Simulation summary

- LuCo$_{3}$B$_{2}$ (P6/mmm, #191): PBE theoretical density 9.747 g/cm^3, average nearest-neighbour interatomic distance 2.202 angstrom, a 4.948 angstrom, c 3.001 angstrom, ⟨d$_{NN}$⟩ (Lu site, 20-fold coordination) 2.893 angstrom [expt.: a = 4.959, c = 3.035 Å (diffraction)]
- hafnium carbide (P6$_{3}$mc, #186): PBE volume per atom 15 Å3/atom
- CdZn$_{3}$SO$_{3}$ (Pm, #6), (001) in-plane biaxial strain of +1.5%: PBEsol E(ε) − E(0) 2.331 meV per atom, average of the two in-plane principal stresses (tension taken as positive) 1.649 GPa
- InGa$_{3}$Se$_{4}$ (P3m1, #156): GW (G₀W₀@PBE) calculated electronic band gap 1.5 eV
- K$_{3}$TeF (Pm-3m, #221), (001) in-plane biaxial strain of +1.2%: HSE06@PBE calculated electronic band gap 3.3 eV
- Sc$_{2}$BN$_{3}$ (P6$_{3}$mc, #186): PBEsol theoretical density 3.409 g/cm^3, average nearest-neighbour interatomic distance 1.816 angstrom, a 3.272 angstrom, c 15.00 angstrom, ⟨d$_{NN}$⟩ (Sc site, 4-fold coordination) 2.037 angstrom
- La$_{8}$Te (P-62m, #189), (11-20) in-plane biaxial strain of +4.5%: r²SCAN+D4 near-Fermi-level density of states (DOS, window half-width ≈ 0.2 eV) 1.356 states/eV per atom
- CdTiN$_{2}$ (R-3m, #166), (0001) in-plane biaxial strain of +1.6%: PET-OMat-S (machine-learned potential) E(ε) − E(0) 7.717 meV per atom, average of the two in-plane principal stresses (tension taken as positive) 6.487 GPa